{"compound": "rhombohedral Na4CuI5", "space_group": "R-3m", "method": "HSE06 hybrid DFT", "calculated band-gap energy [eV]": 3.4}
{"compound": "orthorhombic Ca3ZnO4", "space_group": "Amm2", "method": "DD-r2SCANH", "calculated band-gap energy [eV]": 5.0}
{"compound": "TiMn2P2", "space_group": "I4/mmm", "method": "SevenNet-l3i5 (machine-learned potential)", "remark": "doubtful: it relaxed to a cell whose proportions differ from the given one's by over 8%", "min. optical phonon freq. at Γ (imag. as negative) [cm-1]": 97.91}
{"compound": "monoclinic Co3PtPd3Al", "space_group": "C2/c", "method": "HSE06 hybrid DFT", "remark": "doubtful: it includes the strain energy of another functional's geometry", "ΔE_f [eV/atom]": -0.4}
{"compound": "monoclinic C6H5N3OS", "space_group": "P21", "system": "under 2 GPa", "method": "r2SCAN+D3(BJ)", "cell volume per atom [Å³/atom]": 9, "measured": "C6H5N3OS (P21) at ambient pressure: volume = 10.86 Å³/atom (diffraction)"}
{"compound": "orthorhombic KCa2BiO5", "space_group": "Immm", "method": "TASK", "remark": "doubtful", "hole effective mass m_h* harmonically averaged over directions [m₀]": 2.182}
{"compound": "melonite (NiTe2)", "method": "r2SCAN+rVV10", "D(E) averaged from about 0.2 eV below to about 0.2 eV above E_F [states/eV per atom]": 0.507, "average v_F [10⁵ m/s]": 5.736, "energy difference ΔE with respect to the R-3m phase [meV atom⁻¹]": -53.18}
{"compound": "orthorhombic TaNi3Si5", "space_group": "Imm2", "method": "MACE-MPA-0 (machine-learned potential)", "cell volume per atom [Å³/atom]": 14}
{"compound": "hexagonal FeCo4Pd", "space_group": "P6/mmm", "method": "GGA-PBEsol", "total magnetic moment per atom [μB/atom]": 1.6}
{"compound": "tetragonal Mn2Ni2Au", "space_group": "P4/mbm", "method": "HISS", "calculated band-gap energy [eV]": 0.0}
{"compound": "cubic MoCl3", "space_group": "Pm-3m", "method": "DFT-LDA", "cell volume per atom [Å³/atom]": 25, "measured": "MoCl3 (C2/c): volume = 22.32 Å³/atom (diffraction)"}
{"compound": "rhombohedral CoPd3Pt3", "space_group": "R3m", "method": "SevenNet-0 (machine-learned potential)", "cell volume per atom [Å³/atom]": 15}